DFT (LDA) gives bcc barium a compressional wave velocity v_p of 2.11 km s⁻¹, a transverse sound velocity v_t of 1.24 km s⁻¹ and a T_D of 103 K. In experiments on it, the longitudinal speed of sound is 2080 m/s (295 K), the transverse speed of sound is 1.28 km/s and the Debye temperature is 110 K (compiled low-temperature limit).

PBE+D3 gives CMgNi₃ (space group Pm3̄m) a compressional wave velocity v_p of 6.42 km s⁻¹, a transverse sound velocity v_t of 3.05 km s⁻¹ and a T_D of 448 K. Experimentally, CMgNi3 (Pm-3m) has a Debye temperature of 287 K (cubic antiperovskite, ceramic, calorimetric, specific heat at 8 T).

BLYP predicts that rock-salt lithium chloride (space group Fm3̄m) has a compressional wave velocity v_p of 5.08 km s⁻¹, a transverse sound velocity v_t of 2.88 km s⁻¹ and a T_D of 358 K. Measurements on it find a longitudinal speed of sound of 5.17 km/s (rock salt, 300 K, Hill average of single-crystal constants, ultrasonic pulse), a transverse speed of sound of 3.046 km/s (rock salt, 295 K, Hill average of single-crystal constants, ultrasonic pulse) and a Debye temperature of 420 K (from measurements near half the Debye temperature).

rVV10 gives Pt (platinum) (space group Fm3̄m) a compressional wave velocity v_p of 3.80 km s⁻¹, a transverse sound velocity v_t of 1.51 km s⁻¹ and a T_D of 201 K. In experiments on Pt (Fm-3m), the longitudinal speed of sound is 3.96 km/s (298 K), the transverse speed of sound is 1700 m/s (298 K, approximate typical value) and the Debye temperature is 240 K (calorimetric, low-temperature limit).

MS2 gives BaFe₂Se₃ (space group Pnma) a compressional wave velocity v_p of 3.26 km s⁻¹, a transverse sound velocity v_t of 1.82 km s⁻¹ and a T_D of 204 K. As measured, it has a Debye temperature of 205 K (orthorhombic, double chains of edge-sharing FeSe4 tetrahedra, single crystal, calorimetric, heat capacity).

DFT-PBE gives C40 vanadium disilicide a compressional wave velocity v_p of 8.95 km s⁻¹, a transverse sound velocity v_t of 5.64 km s⁻¹ and a T_D of 790 K. Experiment gives it a longitudinal speed of sound of 8.757 km/s (ultrasonic), a transverse speed of sound of 5.54 km/s (by ultrasonic measurement) and a Debye temperature of 665 K (calorimetric, low-temperature specific heat).

vdW-DF-cx predicts that huntite-type YAB has a compressional wave velocity v_p of 9.30 km s⁻¹, a transverse sound velocity v_t of 5.05 km s⁻¹ and a T_D of 794 K. Experiment gives it a Debye temperature of 820 K (calorimetric, approximate value, from 1.5-25 K data, specific heat).

DFT (r2SCAN) predicts that LiYF4 (space group I41/a) has a compressional wave velocity v_p of 5.75 km s⁻¹, a transverse sound velocity v_t of 2.90 km s⁻¹ and a T_D of 420 K.

revPBE predicts that Yb (ytterbium) (space group Fm3̄m) has a compressional wave velocity v_p of 2.10 km s⁻¹, a transverse sound velocity v_t of 1.26 km s⁻¹ and a T_D of 115 K. Experiment gives Yb (fcc, Fm-3m) a longitudinal speed of sound of 1820 m/s, or 1.82 km/s. Experiment gives Yb (α, P63/mmc) a Debye temperature of 118 K (from elastic constants, at 0 K).

LAK predicts that corundum-type V2O3 (space group R-3c) has a compressional wave velocity v_p of 8.47 km s⁻¹, a transverse sound velocity v_t of 4.59 km s⁻¹ and a T_D of 699 K. Experimentally, it has a longitudinal speed of sound of 7.517 km/s (α-Al2O3 type (trigonal), single crystal, 273 K, Hill average, ultrasonic pulse), a transverse speed of sound of 4.058 km/s (α-Al2O3 type (trigonal), single crystal, 273 K, Hill average, ultrasonic pulse) and a Debye temperature of 625.2 K (α-Al2O3 type (trigonal), single crystal, 298 K, from elastic constants, from Hill average moduli, ultrasonic pulse).

PBE+D3 predicts that rock-salt europium telluride has a compressional wave velocity v_p of 3.21 km s⁻¹, a transverse sound velocity v_t of 1.92 km s⁻¹ and a T_D of 189 K. As measured, it has a Debye temperature of 134 K (NaCl type, diffraction, from X-ray Debye-Waller factors).

DFT (r2SCAN) predicts that rock-salt sodium iodide has a compressional wave velocity v_p of 2.88 km s⁻¹, a transverse sound velocity v_t of 1.65 km s⁻¹ and a T_D of 168 K. As measured, it has a longitudinal speed of sound of 2.731 km/s (NaCl structure, polycrystal, derived from elastic constants and density, VRH average), a transverse speed of sound of 1.518 km/s (NaCl structure, polycrystal, derived from elastic constants and density, VRH average) and a Debye temperature of 164 K (rocksalt, calorimetric, low-temperature limit).

RPBE predicts that CaWO4 (space group I41/a) has a compressional wave velocity v_p of 4.17 km s⁻¹, a transverse sound velocity v_t of 2.21 km s⁻¹ and a T_D of 302 K. Experimentally, it has a longitudinal speed of sound of 4.616 km/s (tetragonal, 293 K, Hill average of single-crystal elastic constants), a transverse speed of sound of 2.465 km/s (tetragonal, 295 K, Hill average of measured adiabatic single-crystal elastic constants) and a Debye temperature of 348.1 K (tetragonal, 295 K, from elastic constants, Hill average of measured adiabatic single-crystal elastic constants).

r²SCAN+D3 predicts that cubic niobium monocarbide has a compressional wave velocity v_p of 8.86 km s⁻¹, a transverse sound velocity v_t of 5.31 km s⁻¹ and a T_D of 780 K. In the lab, it shows a Debye temperature of 637 K (NaCl type, 298 K, diffraction, X-ray Debye-Waller factors).

revPBE+D3 predicts that scheelite-type strontium molybdate has a compressional wave velocity v_p of 4.87 km s⁻¹, a transverse sound velocity v_t of 2.68 km s⁻¹ and a T_D of 359 K. In experiments on SrMoO4 (I41/a), the longitudinal speed of sound is 5.079 km/s (Hill average from single-crystal elastic constants, ultrasonic pulse), the transverse speed of sound is 2.83 km/s (298 K, Hill average from single-crystal elastic constants, ultrasonic pulse) and the Debye temperature is 373 K (calorimetric, relaxation calorimetry).

rVV10 gives rock-salt potassium fluoride a compressional wave velocity v_p of 4.91 km s⁻¹, a transverse sound velocity v_t of 2.71 km s⁻¹ and a T_D of 331 K. Experimentally, it has a longitudinal speed of sound of 4.64 km/s (at 298 K), a transverse speed of sound of 2.549 km/s (rock salt, 300 K, Hill average of single-crystal constants, ultrasonic pulse) and a Debye temperature of 336 K (calorimetric, low-temperature limit).